[r2SCAN+rVV10] Ag (metallic silver): mean atomic volume = 17 Å³/atom [experimental value: volume = 16.87 Å³/atom (diffraction)]
[DFT-LDA] Zn₂₄S₂₃ (Pm): mean atomic volume = 19 Å³/atom
[DFT (r2SCAN)] W₃Ni₂CaBa₆O₁₈ (P3̄m1): mean atomic volume = 14 Å³/atom
[r2SCAN+rVV10] AgBiS₂ (silver bismuth sulphide) (Pnma): mean atomic volume = 25 Å³/atom [experimental value: AgBiS2 (P-3m1): volume = 22.79 Å³/atom (diffraction)]
[r2SCAN+U+rVV10] Sc₆MnCo₂O₁₂ (I4₁/amd): mean atomic volume = 12 Å³/atom
[DFT (r2SCAN)] MoGa₆In₈SiF₃₂ (C2/m): mean atomic volume = 16 Å³/atom
[r2SCAN+rVV10] ordered BeSe₀.₂₅S₀.₇₅ (P4̄3m): mean atomic volume = 15 Å³/atom
[DFT (r2SCAN)] ErPrS₃ (P2₁/m): mean atomic volume = 23 Å³/atom
[DFT (r2SCAN)] hexagonal Pd₂Ge: mean atomic volume = 15 Å³/atom
[DFT (r2SCAN)] YNi6Pt24Pb (P4/mmm): mean atomic volume = 15 Å³/atom
[DFT (PBEsol)] Al₈Tc₉Ge₁₀ (I4mm): mean atomic volume = 14 Å³/atom
[DFT (r2SCAN)] CuLuS₂ (P6₃mc): mean atomic volume = 19 Å³/atom [experimental value: CuLuS2 (Pnma): volume = 20.06 Å³/atom (diffraction)]
[DFT (r2SCAN)] Zr₃AsN₃ (P6₃/mcm): mean atomic volume = 16 Å³/atom
[DFT (r2SCAN)] Al₆CdB₁₀ (P6̄m2): mean atomic volume = 10 Å³/atom
[DFT (r2SCAN)] Pb₃GeO₅ (Pmc2₁): mean atomic volume = 16 Å³/atom [experimental value: Pb3GeO5 (P21): volume = 16.69 Å³/atom (diffraction)]
[r2SCAN+U] cryolite-type Na3CuF6 (P21/c): mean atomic volume = 12 Å³/atom
[DFT (r2SCAN)] Al₂Hg₂Li₄SiS₉ (C2): mean atomic volume = 21 Å³/atom
[r2SCAN+rVV10] W₁₀Ta₅Rb₄N₂₀ (Amm2): mean atomic volume = 12 Å³/atom
[DFT (r2SCAN)] PbNa₂S₂ (C2/c): mean atomic volume = 25 Å³/atom
[DFT (r2SCAN)] AlGa₂Ir₂ (Immm): mean atomic volume = 14 Å³/atom
[DFT (r2SCAN)] WTa₇Si₁₆ (P222): mean atomic volume = 14 Å³/atom
[hybrid DFT (HSE06)] Ti₂Sc₂LiN₅ (P1̄): mean atomic volume = 10 Å³/atom
[DFT (r2SCAN)] Cu₃Ta₅ (I4/mcm): mean atomic volume = 16 Å³/atom
[DFT (r2SCAN)] Hf₂Sc₂₀Ba₄Cs₂Ge₆N₁₇ (I4/mmm): mean atomic volume = 18 Å³/atom